Computed values

* In4CuIr (Fmmm), neutral In vacancy, 24-atom supercell, referenced to the pure elements: MACE-MPA-0 (machine-learned potential) formation energy 1.09 eV
* PtIr5 (010) surface (Cmmm), slab thickness = 5.8 Å: r2SCAN meta-GGA mean distance to the nearest neighbour 2.680 Å, distance between the film's outermost nuclei 3.724 Å, shortest distance between two atoms 2.680 Å
* TaSb (P2_13): DFT (PBEsol) bulk modulus 160 GPa
* Sn2Ge2STe3 (R3m), Al substituting for Sn (3-fold site), 1 in 8: r2SCAN meta-GGA theoretical gap between filled and empty levels 0.000 eV
* AlNiPtCo (11-20) surface (R3m), slab thickness = 4.0 Å: r2SCAN meta-GGA (remark: doubtful: it includes the strain energy of another functional's geometry) surface energy 1.75 J/m2
* CaF2-type NiSi2, Ta replacing Ni, site fraction 1/8: HSE06 hybrid DFT substitution energy 2.99 eV
* AlInSe2 (100) surface (P-1), slab thickness = 4.9 Å: HSE06 hybrid DFT theoretical smallest direct gap 2.027 eV
* WC-type NbN (P-6m2): SOGGA volume 10.6 Å³/atom; vs expt.: volume 10.44 Å³/atom (diffraction)
* Al4Ga12AsN13P2 (P3m1), mid pair: DFT (PBEsol) (remark: doubtful: the reference from which the result counts may be unsound) interaction energy of the pair (negative for attraction) -1.786 eV
* La2NiAg (P21/m): r2SCAN+SOC density of states within about 0.4 eV of the Fermi level 0.830 states/eV per atom
* Al2GaY (P4/mmm): HSE06 hybrid DFT density of states within about 0.4 eV of the Fermi level 0.291 states/eV per atom
* MgAg2GeS4 (I-4), Se substituting for S, 1 in 16: r2SCAN+D3(BJ) (remark: doubtful: it includes the strain energy of another functional's geometry) substitution energy 0.39 eV